| Crystal | Space group | System | Theory | Calculated bandgap energy [eV] | experiment |
|---|---|---|---|---|---|
| spinel Ga2ZnO4 | No. 227 | - | PW91 | 2.60 | - |
| WIr2Ti | P4/mmm | - | DFT (LDA) | 0.00 | - |
| AlGa2N3 | No. 156 | +1% (0001) biaxial strain | DFT-PBEsol | 2.21 | AlGa2N3 (alloy, P63mc): band gap 4.09 eV (film, photoluminescence peak) |
| rock-salt RbH | Fm-3m | - | DFT-PBE | 2.92 | optical gap 4.91 eV (at an unstated temperature, by optical transmission) |
| MgZn2O3 | I-4m2 | -1% biaxial strain in the (100) plane | HSE06@PBE | 3.25 | MgZn2O3 (alloy, P63mc): band gap 3.99 eV (film, optical transmission) |
| Ga3AlP4 | No. 121 | - | PBE+D3(BJ) | 1.67 | - |
| Li3As | No. 225 | lattice fixed to that of Li3Sb | PBE0 | 2.23 | - |
| WHfC2 | No. 164 | lattice fixed to that of HfTaC2 | DFT (LDA) | 0.00 | - |